First-principles data

Task: estimate the RPBE result for HfTi3Si4 (space group P21/m) (P21/m order with 40% unlike pairs) (remark: doubtful: it includes the strain energy of another functional's geometry).
Answer: configurational energy (Pm ordering taken as zero) 3.573 meV per atom

Task: estimate the PBEsol+D3 result for hexagonal zinc sulfide (+1.5% biaxial strain parallel to (10-10), zero out-of-plane strain).
Answer: electron band mass 0.17 mₑ
Measurements on unstrained ZnS (P63mc) find an electron mass of 0.28 m_e (experimental value quoted from Madelung's 1992 compilation).

Task: estimate the DFT-PBE result for Nb3Sr2BaO9 (space group P4/mmm, #123) (biaxial ε_∥ = +0.8%, (110) plane) (remark: doubtful).
Answer: D(E) averaged from about 0.4 eV below to about 0.4 eV above E_F 0.251 states/eV per atom and strain energy E_s 1.487 meV per atom

Task: estimate the DFT-PBEsol result for Zn6S5Se (space group P-4m2, #115) (ε_[110] = +4.5%, uniaxial).
Answer: strain energy E_s 7.386 meV per atom and σ (uniaxial, tension positive) 2.810 GPa

Task: estimate the DFT-PBE result for inverse perovskite InSc3N.
Answer: D(E) averaged from about 0.2 eV below to about 0.2 eV above E_F 0.492 states/eV per atom, Hill-averaged shear modulus G_H 81.86 GPa, Hill-averaged Young's modulus 195.3 GPa, single-crystal elastic constant C11 212.1 GPa, single-crystal elastic constant C12 53.06 GPa and single-crystal elastic constant C44 83.47 GPa

Q: What does DFT-PBE give for TiZrHf2O8 (space group P2, #3) (ε_[001] = -0.8%, uniaxial)?
A: The maximum distance from O to its first-shell neighbors is 2.172 angstrom and the average transverse strain is 0.290 %.

Q: What does DFT-PBE give for RuCo2NiSi8 (space group C2/m) (-0.5% biaxial strain in the (010) plane)?
A: The computed band gap E_g is 0.00 eV.

Q: What does DFT-PBE give for GaIn3P4 (space group Cm, #8) (biaxial ε_∥ = +1.5%, (001) plane)?
A: The electron band mass is 0.04 mₑ.

Q: What does DFT-PBEsol give for CdZnYEr (space group F-43m, #216)?
A: The computed band gap E_g is 0.00 eV.

Task: estimate the PBE+D4 result for Ga2In2SSe3 (space group P3m1, #156).
Answer: computed band gap E_g 0.39 eV

Task: estimate the DFT-PBEsol result for 2H-SiGe.
Answer: computed minimum direct band gap 0.410 eV

Q: What does PET-OMAD-S (machine-learned potential) give for Al3Ag (space group Pm-3m, #221)?
A: The V/N is 16.3 Å³/atom.

Q: What does DFT-PBE give for ReMgSrBaO6 (space group F-43m, #216)?
A: The D(E) averaged from about 0.2 eV below to about 0.2 eV above E_F is 0.391 states/eV per atom, the spin polarization around the Fermi energy is 77.89 % and the highest spin moment of any atom is 0.726 Bohr magnetons.

Q: What does DFT-PBE give for quartz-type germanium dioxide (biaxial ε_∥ = +2%, (10-10) plane)?
A: The V/N is 14.7 Å³/atom.
Experimentally, unstrained GeO2 (P3121) has a volume of 13.54 Å³/atom (298 K, diffraction).

Task: estimate the HSE06@PBE result for HfO2 (hafnium oxide) (space group P42/nmc, #137) (biaxial ε_∥ = -3%, (001) plane).
Answer: computed band gap E_g 6.49 eV
Experimentally, unstrained HfO2 (phase not stated) has a band gap of 6.0 eV.

Task: estimate the DFT-PBEsol result for Ga2InAl5Sb2As6 (space group Pm, #6).
Answer: directional harmonic mean hole mass ⟨1/m_h*⟩⁻¹ 0.287 mₑ

Task: estimate the DFT (LDA) result for ZrN (zirconium nitride) (space group P63/mmc, #194) (biaxial ε_∥ = -0.5%, (11-20) plane).
Answer: frequency of the lowest Γ-point optical mode (negative values denote imaginary frequencies) 187.1 cm^-1

Task: estimate the DFT-PBE result for CuMnCl4 (space group Cmmm) (remark: doubtful: it relaxed to a cell whose proportions differ from the given one's by over 8%).
Answer: total magnetic moment per atom 0.67 μB/atom

Q: What does DFT-HSE06 give for Ga3InTe4 (space group P3m1, #156) (biaxial ε_∥ = +3%, (0001) plane) (remark: doubtful: the step to a band edge, which was taken from another method's bands, may not hold here)?
A: The computed band gap E_g is 0.00 eV.

Task: estimate the non-SCC DFTB (tight binding) result for high quartz (silica) (biaxial ε_∥ = -2%, (0001) plane).
Answer: strain energy E_s 4.478 meV per atom and average in-plane stress (σ_xx + σ_yy)/2 (tensile > 0) -2.744 GPa

Task: estimate the DFT (LDA) result for an ultrathin sheet of TiPS3 (remark: doubtful: it includes the strain energy of another functional's geometry).
Answer: ΔE_f -0.87 eV/atom

Task: estimate the PET-OMat-S (machine-learned potential) result for Sn8ZnNi (space group C222, #21).
Answer: ΔE_f -0.03 eV/atom

Task: estimate the SevenNet-l3i5 (machine-learned potential) result for an ultrathin sheet of GeSc2SeTe3.
Answer: ΔE_f -0.98 eV/atom

Q: What does HSE06@PBE give for CdBa3F8 (space group Pm, #6) ([100] axis strained by +2.4%, remaining dimensions unchanged)?
A: The computed band gap E_g is 6.88 eV.

Q: What does DFT-PBE give for KBaFe4As4 (space group Cmmm)?
A: The highest spin moment of any atom is 1.750 Bohr magnetons.

Task: estimate the SCAN result for RhNb (space group Pmma, #51) (ε_[010] = +2%, uniaxial).
Answer: D(E) averaged from about 0.2 eV below to about 0.2 eV above E_F 0.974 states/eV per atom and Fermi-surface average of v_F 3.993 10⁵ m/s

Task: estimate the DFT-r2SCAN result for WMo3N4 (space group P2/m) (+2.4% biaxial strain in the (010) plane, other dimensions held).
Answer: average nearest-neighbor distance ⟨d_NN⟩ 2.202 angstrom, minimum first-shell distance around Mo 2.208 angstrom and maximum distance from Mo to its first-shell neighbors 2.239 angstrom

Q: What does DFT-PBEsol give for an ultrathin sheet of CdSnSe2 (remark: doubtful)?
A: The E_vac − E_CBM is 3.97 eV.

Q: What does DFT-PBE give for Pb2ScSbO6 (space group P4/mmm, #123) (biaxial ε_∥ = +1.2%, (100) plane)?
A: The directional harmonic mean hole mass ⟨1/m_h*⟩⁻¹ is 0.647 mₑ, the strain energy E_s is 3.178 meV per atom and the average in-plane stress (σ_xx + σ_yy)/2 (tensile > 0) is 3.030 GPa.

Q: What does DFT (LDA) give for Ag2CuCo (space group P4/mmm, #123)?
A: The total magnetic moment per atom is 0.40 μB/atom.

Task: estimate the DFT (LDA) result for zinc-blende cadmium sulfide.
Answer: computed band gap E_g 1.16 eV
As measured, it has a band gap of 2.4 eV (zincblende, 300 K, direct).

Task: estimate the DFT-PBEsol result for Ti2SiGe (space group C2/m, #12).
Answer: minimum first-shell distance around Ge 2.665 angstrom and maximum distance from Ge to its first-shell neighbors 3.058 angstrom